[DFT (PBEsol)] YAg (#221): N(E) within ~0.2 eV of E_F = 0.648 states/eV per atom, Fermi velocity averaged over the Fermi surface = 5.466 10⁵ m/s, G_VRH = 32.81 GPa, polycrystalline Young's modulus (Hill) = 85.99 GPa, stiffness matrix element C11 = 110.1 GPa, stiffness matrix element C12 = 58.33 GPa [experiment: C11 102.4 GPa (300 K, experiment quoted from Morris et al. 2004), C12 54 GPa (300 K, experiment quoted from Morris et al. 2004)]
[DFT (PBEsol)] YPb₃ (#221) (remark: doubtful): N(E) within ~0.2 eV of E_F = 0.538 states/eV per atom, Fermi velocity averaged over the Fermi surface = 6.070 10⁵ m/s
[r2SCAN+rVV10] LiCu2P2 (I4/mmm): N(E) within ~0.2 eV of E_F = 0.183 states/eV per atom
[DFT (r2SCAN)] tungsten phosphide (WP) (#194): N(E) within ~0.2 eV of E_F = 0.358 states/eV per atom, Fermi velocity averaged over the Fermi surface = 7.228 10⁵ m/s, Drude ħω_p (rms average over x, y and z) = 6.087 eV, bare in-plane plasma frequency ω_p,ab = 5.411 eV, c-axis Drude plasma frequency = 7.253 eV, ρ × λ (directional average) = 10.40 10⁻¹⁶ Ω m²
[PBEsol+SOC] NaCl-type tin arsenide, +1% axial strain in the [001] direction: N(E) within ~0.2 eV of E_F = 0.313 states/eV per atom, Fermi velocity averaged over the Fermi surface = 14.83 10⁵ m/s
[DFT (PBEsol)] D022-TiGa3 (I4/mmm): N(E) within ~0.2 eV of E_F = 0.356 states/eV per atom, Fermi velocity averaged over the Fermi surface = 5.557 10⁵ m/s, Drude ħω_p (rms average over x, y and z) = 4.665 eV, bare in-plane plasma frequency ω_p,ab = 4.825 eV, c-axis Drude plasma frequency = 4.325 eV, ρ × λ (directional average) = 14.24 10⁻¹⁶ Ω m²
[DFT (PBE)] AgCuAl₂ (#225): N(E) within ~0.2 eV of E_F = 0.404 states/eV per atom, Fermi velocity averaged over the Fermi surface = 9.674 10⁵ m/s
[PBE+D3(BJ)] silver subfluoride (Ag₂F): N(E) within ~0.2 eV of E_F = 0.120 states/eV per atom
[DFT (r2SCAN)] kotulskite (PdTe) (P63/mmc), -0.75% biaxial strain in the (0001) plane: N(E) within ~0.2 eV of E_F = 0.492 states/eV per atom, Fermi velocity averaged over the Fermi surface = 5.858 10⁵ m/s, total energy per atom referenced to zero strain = 1.175 meV per atom, average of the two in-plane principal stresses (tension taken as positive) = -1.182 GPa
[DFT (PBEsol)] Ti₃Sb (#194): N(E) within ~0.2 eV of E_F = 1.357 states/eV per atom
[DFT (PBE)] indium monotelluride (InTe) (#225), at 6 GPa: N(E) within ~0.2 eV of E_F = 0.405 states/eV per atom, Fermi velocity averaged over the Fermi surface = 11.20 10⁵ m/s
[DFT (r2SCAN)] HfZrCAs (#156): N(E) within ~0.2 eV of E_F = 0.567 states/eV per atom, Fermi velocity averaged over the Fermi surface = 3.274 10⁵ m/s, Drude ħω_p (rms average over x, y and z) = 3.471 eV, bare in-plane plasma frequency ω_p,ab = 3.845 eV, c-axis Drude plasma frequency = 2.563 eV, ρ × λ (directional average) = 15.13 10⁻¹⁶ Ω m²
[DFT (PBEsol)] β-MgPd3 (Pm-3m), on the lattice of TiPd3: N(E) within ~0.2 eV of E_F = 0.936 states/eV per atom, Fermi velocity averaged over the Fermi surface = 3.400 10⁵ m/s, Drude ħω_p (rms average over x, y and z) = 6.124 eV, ρ × λ (directional average) = 7.286 10⁻¹⁶ Ω m²
[DFT (PBE)] Mo3Ru2Al (P4/mmm), on the lattice of Ta3Ru2Al: N(E) within ~0.2 eV of E_F = 1.091 states/eV per atom
[PW91] SrGa2 (P6/mmm): N(E) within ~0.2 eV of E_F = 0.437 states/eV per atom, Fermi velocity averaged over the Fermi surface = 5.404 10⁵ m/s
[optB88-vdW] fluorite-type CoSi2 (Fm-3m), -3% uniaxial strain along [001], other dimensions held: N(E) within ~0.2 eV of E_F = 0.342 states/eV per atom, Fermi velocity averaged over the Fermi surface = 7.421 10⁵ m/s, total energy per atom referenced to zero strain = 8.583 meV per atom, stress along the uniaxial loading direction (positive for tension) = -7.420 GPa
[BLYP] Ta₂RuAl (#139), at the lattice parameters of Ta₂RuCu: N(E) within ~0.2 eV of E_F = 1.015 states/eV per atom, Fermi velocity averaged over the Fermi surface = 3.903 10⁵ m/s
[DFT (LDA)] AlB2-type YB2 (P6/mmm), +2% uniaxial strain along [11-20]: N(E) within ~0.2 eV of E_F = 0.332 states/eV per atom, Fermi velocity averaged over the Fermi surface = 5.885 10⁵ m/s, total energy per atom referenced to zero strain = 5.196 meV per atom, stress along the uniaxial loading direction (positive for tension) = 7.051 GPa
[PBEsol+SOC] face-centered cubic metallic lithium: N(E) within ~0.2 eV of E_F = 0.499 states/eV per atom, Fermi velocity averaged over the Fermi surface = 7.926 10⁵ m/s
[DFT (PBE)] CaNi₂Si₂ (#139): N(E) within ~0.2 eV of E_F = 0.581 states/eV per atom
[DFT (PBEsol)] W5Nb3 (R32): N(E) within ~0.2 eV of E_F = 0.781 states/eV per atom, G_VRH = 76.85 GPa, polycrystalline Young's modulus (Hill) = 209.9 GPa, stiffness matrix element C11 = 357.5 GPa, stiffness matrix element C12 = 195.5 GPa, stiffness matrix element C13 = 229.0 GPa
[rSCAN] LaAl₂Sb₂ (#164), at the lattice parameters of LaAl₂Ge₂: N(E) within ~0.2 eV of E_F = 0.563 states/eV per atom
[DFT (LDA)] elemental silver (Ag) (#225), at 15 GPa: N(E) within ~0.2 eV of E_F = 0.246 states/eV per atom, Fermi velocity averaged over the Fermi surface = 14.65 10⁵ m/s, Drude ħω_p (rms average over x, y and z) = 9.595 eV, ρ × λ (directional average) = 7.891 10⁻¹⁶ Ω m² [experiment: Ag (Fm-3m) at ambient pressure: plasma energy 9.12 eV (Drude model)]
[LDA (VWN)+SOC] ZrCu₂In (#225): N(E) within ~0.2 eV of E_F = 0.334 states/eV per atom, Fermi velocity averaged over the Fermi surface = 6.835 10⁵ m/s
[DFT (r2SCAN)] CaCuO2 (P4/mmm), at 10 GPa: N(E) within ~0.2 eV of E_F = 0.167 states/eV per atom, Fermi velocity averaged over the Fermi surface = 6.911 10⁵ m/s, Drude ħω_p (rms average over x, y and z) = 4.522 eV, bare in-plane plasma frequency ω_p,ab = 5.518 eV, c-axis Drude plasma frequency = 0.685 eV, ρ × λ (directional average) = 17.49 10⁻¹⁶ Ω m²
[DFT (PBE)] IrCuGa₂ (#123), at the lattice parameters of IrCuAl₂: N(E) within ~0.2 eV of E_F = 0.328 states/eV per atom, Fermi velocity averaged over the Fermi surface = 5.379 10⁵ m/s
[SCAN] L12 Pt₃Sn, at 3 GPa: N(E) within ~0.2 eV of E_F = 0.291 states/eV per atom, Fermi velocity averaged over the Fermi surface = 3.420 10⁵ m/s
[DFT (PBEsol)] CoPtIrAl₃ (#99): N(E) within ~0.2 eV of E_F = 0.358 states/eV per atom
[WC] tetragonal LaC2 (I4/mmm), +2.4% biaxial strain in the (001) plane, other dimensions held: N(E) within ~0.2 eV of E_F = 0.344 states/eV per atom, Fermi velocity averaged over the Fermi surface = 7.292 10⁵ m/s, total energy per atom referenced to zero strain = 13.27 meV per atom, average of the two in-plane principal stresses (tension taken as positive) = 4.925 GPa
[DFT (PBE)] HfNbSi (#156), at the lattice parameters of HfMoSi: N(E) within ~0.2 eV of E_F = 0.600 states/eV per atom, Fermi velocity averaged over the Fermi surface = 4.568 10⁵ m/s
[DFT (PBE)] HfTaCN (#156): N(E) within ~0.2 eV of E_F = 0.196 states/eV per atom, Fermi velocity averaged over the Fermi surface = 5.005 10⁵ m/s
[DFT (PBEsol)] C11b TaNi₂, +2% axial strain in the [110] direction: N(E) within ~0.2 eV of E_F = 0.434 states/eV per atom, Fermi velocity averaged over the Fermi surface = 4.196 10⁵ m/s, Drude ħω_p (rms average over x, y and z) = 4.233 eV, ρ × λ (directional average) = 13.00 10⁻¹⁶ Ω m², total energy per atom referenced to zero strain = 5.563 meV per atom, stress along the uniaxial loading direction (positive for tension) = 6.841 GPa